{"compound": "MnPd", "space_group": "#123", "method": "optB86b-vdW", "net magnetic moment μ [Bohr magnetons per atom]": 0.00}
{"compound": "Sc2CoAl", "space_group": "P4/mmm", "method": "DFT (LDA)", "remark": "without LO-TO splitting", "highest Γ-point phonon frequency [cm-1]": 290}
{"compound": "SiO2", "space_group": "#182", "system": "-0.8% uniaxial strain parallel to [0001]", "method": "DFT-HSE06", "mean atomic volume [Å^3/atom]": 16.0, "experimental value": "unstrained SiO2 (P3221): volume = 12.56 Å³/atom (298 K, diffraction)"}
{"compound": "AgSnSb", "space_group": "#156", "system": "(0001) plane strained biaxially by +1%, remaining dimensions unchanged", "method": "vdW-DF2", "N(E) within ~0.2 eV of EF [states/eV per atom]": 0.543, "average band velocity magnitude at EF [10⁵ m/s]": 6.713, "strain energy Es [meV per atom]": 1.170, "average of the two in-plane principal stresses (tension taken as positive) [GPa]": 0.674}
{"compound": "Mg5HgS4Se2", "space_group": "#156", "system": "biaxial ε∥ = -4.5%, (11-20) plane", "method": "B1WC", "calculated minimum direct energy gap [eV]": 2.086, "median energy of optical transitions [eV]": 7.507}
{"compound": "TlSr2BiO5", "space_group": "#71", "method": "evGW0@r²SCAN", "calculated bandgap [eV]": 3.53}
{"compound": "AgGa2PSe2", "space_group": "I-4m2", "system": "+0.5% biaxial strain in the (001) plane", "method": "HSEsol", "calculated bandgap [eV]": 1.16}
{"compound": "AsSe", "space_group": "#36", "system": "P = 4.5 GPa", "method": "HSE06+D3(BJ)", "N(E) within ~0.4 eV of EF [states/eV per atom]": 0.284}
{"compound": "Cd6SnSSe6", "space_group": "#160", "method": "DFT-r2SCAN", "bulk modulus B [GPa]": 68}
{"compound": "Fe4Zr5Si3", "space_group": "#5", "method": "DFT-PBEsol", "mean atomic volume [Å^3/atom]": 17.6}
{"compound": "TaZn3", "space_group": "P-6m2", "method": "DFT-r2SCAN", "calculated bandgap [eV]": 0.00}
{"compound": "Zn8Se3Te5", "space_group": "#156", "method": "DFT-HSE06", "calculated bandgap [eV]": 1.51}
{"compound": "C4Cl3CoO4Si", "space_group": "#146", "system": "-1.5% uniaxial strain parallel to [11-20]", "method": "vdW-DF-cx", "remark": "doubtful", "average electron effective mass [m_e]": 7.47}
{"compound": "V2GaSi", "space_group": "#194", "method": "DFT-PBEsol", "remark": "without LO-TO splitting", "highest Γ-point phonon frequency [cm-1]": 466}
{"compound": "MnRh2Ga4", "space_group": "#123", "method": "SevenNet-l3i5 (machine-learned potential)", "elastic constant C11 [GPa]": 168.0, "elastic constant C12 [GPa]": 91.75, "elastic constant C13 [GPa]": 113.1, "elastic constant C33 [GPa]": 154.0, "elastic constant C44 [GPa]": 24.89}
{"compound": "PbGeAs2", "space_group": "#43", "method": "DFT-PBEsol", "N(E) within ~0.2 eV of EF [states/eV per atom]": 0.370}
{"compound": "Sr3Hg2P4", "space_group": "#12", "system": "biaxial ε∥ = +1%, (010) plane", "method": "PET-OMat-S (machine-learned potential)", "strain energy Es [meV per atom]": 1.384, "average of the two in-plane principal stresses (tension taken as positive) [GPa]": 0.841}
{"compound": "MgZn3Hg2S2Se4", "space_group": "#8", "method": "PET-OMat-S+D3(BJ) (machine-learned potential)", "Hill shear modulus [GPa]": 19.66, "VRH-averaged elastic modulus E [GPa]": 52.96, "VRH Poisson's ratio": 0.347, "longitudinal sound speed in the polycrystalline material [km s⁻¹]": 3.818, "polycrystalline shear wave velocity [km s⁻¹]": 1.849, "elastic Debye temperature θD [K]": 214.2}
{"compound": "Nb3Te2", "space_group": "I4/mmm", "system": "+1.5% uniaxial strain along [110]", "method": "DFT (LDA)", "N(E) within ~0.2 eV of EF [states/eV per atom]": 0.514}
{"compound": "Y4IrSe3", "space_group": "#65", "method": "rSCAN", "calculated bandgap [eV]": 0.00}
{"compound": "ScRhIn5", "space_group": "#123", "system": "uniaxial strain ∥ [100]: +1%, transverse dimensions constant", "method": "v2-sregTM", "calculated bandgap [eV]": 0.00}
{"compound": "Ba2UCuS6", "space_group": "#225", "method": "SevenNet-l3i5 (machine-learned potential)", "ΔHf [eV per atom]": -1.36}
{"compound": "Cs2InCl5", "space_group": "#123", "method": "DFT-HSE06", "average electron effective mass [m_e]": 0.62}
{"compound": "Sc3HfCo4", "space_group": "#47", "system": "ferromagnetic order", "method": "GAM", "net magnetic moment μ [Bohr magnetons per atom]": 0.18}